Computed values

When the (100) stannite CdCu₂GeS₄ surface (8.2-Å-thick slab) is calculated with HSE, the theoretical electronic band gap is 1.34 eV. Experimentally, bulk CdCu2GeS4 (Pmn21) has a band gap of 2.04 eV (powder, external quantum efficiency edge).